{"compound": "Sb", "space_group": "Pm-3m", "lab value": "volume = 31.55 Å³/atom (diffraction)", "method": "AM05", "volume [Å³/atom]": 29}
{"compound": "MgZnAl4O8", "space_group": "Cm, monoclinic", "system": "-1.5% (001) biaxial strain", "method": "SevenNet-l3i5 (machine-learned potential)", "volume [Å³/atom]": 10}
{"compound": "GaS", "space_group": "I4/mcm, tetragonal", "system": "pressure: 2 GPa", "lab value": "GaS (P63/mmc) at ambient pressure: volume = 21.57 Å³/atom (diffraction)", "method": "PBEsol", "volume [Å³/atom]": 19}
{"compound": "GeSi6C7", "space_group": "R3m", "system": "at 4.5 GPa", "method": "rev-vdW-DF2", "volume [Å³/atom]": 11}
{"compound": "ReBiO4", "space_group": "Cmcm, orthorhombic", "system": "uniaxial strain ε = -1% along [001]", "lab value": "unstrained ReBiO4 (Cmcm): volume = 13.20 Å³/atom (diffraction)", "method": "LDA", "volume [Å³/atom]": 13}
{"compound": "Zr2CoNiSi4", "space_group": "Pm, monoclinic", "system": "+0.75% (001) biaxial strain", "method": "PBEsol", "volume [Å³/atom]": 15}
{"compound": "LaIrSi3", "space_group": "I4mm, tetragonal", "lab value": "volume = 18.04 Å³/atom (diffraction)", "method": "MACE-MPA-0 (machine-learned potential)", "volume [Å³/atom]": 18}
{"compound": "CdPbSb2", "space_group": "P-4m2", "system": "at 2 GPa", "method": "AM05", "volume [Å³/atom]": 35}
{"compound": "CaPb2Zr3O9", "space_group": "P4mm, tetragonal", "method": "MACE-MPA-0+D3(BJ) (machine-learned potential)", "volume [Å³/atom]": 15}
{"compound": "VO2", "space_group": "I4/m, tetragonal", "lab value": "VO2 (P21/c): volume = 9.84 Å³/atom (diffraction)", "method": "PBE", "volume [Å³/atom]": 12}
{"compound": "Ba3ZrHf2O9", "space_group": "P4/mmm, tetragonal", "method": "r2SCAN", "volume [Å³/atom]": 15}
{"compound": "Sc4InN5", "space_group": "R-3m, rhombohedral", "system": "+0.75% (10-10) biaxial strain", "method": "PET-MAD-S 1.6 (machine-learned potential)", "volume [Å³/atom]": 12}